crystal  symmetry  case  functional  remark  result  experimental value
rutile SnO2  -  -  DFT-PBE  -  computed lowest direct bandgap 0.774 eV  band gap 3.6 eV (tetragonal)
zinc-blende AlSb  -  -  GW (G0W0 from PBE)  -  computed band gap 1.65 eV  band gap 1.63 eV (300 K)
LiScS2  R-3m  -  DFT-HSE06  -  computed lowest direct bandgap 3.666 eV  -
Nb3ZrN4  P-6m2  -  DFT-r2SCAN  without LO-TO splitting  highest-frequency Γ mode without LO–TO splitting 649 cm^-1  -
L12 ZrIr3  -  -  DFT-PBEsol  -  room-temperature resistivity 10.2 μΩ-cm  -
HfPtSi  F-43m  +1.5% biaxial strain parallel to (111)  SevenNet-l3i5 (machine-learned potential)  -  elastic strain energy 4.532 meV atom⁻¹; direction-averaged in-plane stress σip (positive for tension) 2.568 GPa  -
bcc Nb  -  pressure: 1.5 GPa  PET-OMAD-S (machine-learned potential)  -  mean atomic volume 17.4 Å³/atom  Nb (Im-3m) at ambient pressure: volume 18.56 Å³/atom (diffraction)
ScNi2Ga  Fm-3m  -  DFT (LDA)  -  incompressibility 163 GPa  -
NaN3  R-3m  -  SevenNet-l3i5 (machine-learned potential)  -  E_f -0.16 eV per atom  formation enthalpy 22 kJ/mol (298 K)
LaSe  Fm-3m  on the lattice of LaTe  LDA (VWN)  -  computed band gap 0.00 eV  unstrained LaSe (NaCl type, Fm-3m): band gap 0 eV (a metal, no gap)
antifluorite Rb2S  Fm-3m  +0.75% uniaxial strain along [001]  rSCAN  -  conduction-band effective mass 0.35 m₀  -
Zr3HfN4  Cmmm  in the Zr3TiN4 lattice  DFT-PBE  -  DOS near EF (about ±0.2 eV) 0.325 states/eV per atom  -
rock-salt SrO  -  -2% biaxial strain parallel to (001)  DFT-PBEsol  -  ρ 5.271 g/cm^3; avg. NN distance rNN 2.510 Å; minimum first-shell distance around Sr 2.510 Å; longest center-to-vertex distance in the Sr coordination polyhedron 2.590 Å; strain along the (001) plane normal 1.124 %  unstrained SrO (Fm-3m): density 4.9 g/cm³
B8P7N  P3m1  -  PET-OMAD-S (machine-learned potential)  -  mean atomic volume 10.8 Å³/atom  -
fluorite CdF2  -  -  r²SCAN+rVV10  -  incompressibility 118 GPa  bulk modulus 106 GPa
rock-salt NaF  Fm-3m  at 6 GPa  r²SCAN+rVV10  -  mean atomic volume 10.9 Å³/atom  NaF (Fm-3m) at ambient pressure: volume 12.49 Å³/atom (341 K, diffraction)
Cs2GeF6  Fm-3m  -  DFT-PBEsol  -  Voigt-Reuss-Hill Poisson ratio ν_VRH 0.333; vL (polycrystal) 2.524 km/s; shear sound speed (polycrystalline) 1.264 km/s; θD from elastic constants 156.1 K  -
TaAl  P4/mmm  -  DFT-PBEsol  -  mean atomic volume 16.4 Å³/atom  -
fcc Ir  Fm-3m  under uniaxial strain of +3.6% in the [001] direction, other dimensions fixed  GFN1-xTB (tight binding)  -  elastic strain energy 21.75 meV atom⁻¹; σ_uniaxial (tensile > 0) 11.02 GPa  -
Zr2Ir  I4/mcm  -  MACE-MPA-0 (machine-learned potential)  -  mean atomic volume 20.4 Å³/atom  -
ScGaN2  R-3m  on the lattice of ScInN2  DFT-PBE  -  conduction-band effective mass 0.55 m₀  -
c-BAs  -  -  DFT-PBEsol  -  mean atomic volume 13.6 Å³/atom  volume 13.63 Å³/atom (diffraction)
Al3Ag  Pm-3m  -  DFT-PBEsol  -  DOS near EF (about ±0.4 eV) 0.349 states/eV per atom; frequency of the highest optical mode at Γ in the computed cell 286.4 cm^-1; ΔH_mix from the Fm-3m end members Al and Ag 22.21 meV atom⁻¹  -
Pd  Fm-3m  -3% (001) biaxial strain, out-of-plane dimension fixed  DFT-PBEsol  -  resistivity–mean free path product in the basal plane 3.758 10⁻¹⁶ Ω m²; c-axis resistivity–mean free path product 3.809 10⁻¹⁶ Ω m²; elastic strain energy 38.85 meV atom⁻¹; direction-averaged in-plane stress σip (positive for tension) -15.62 GPa  -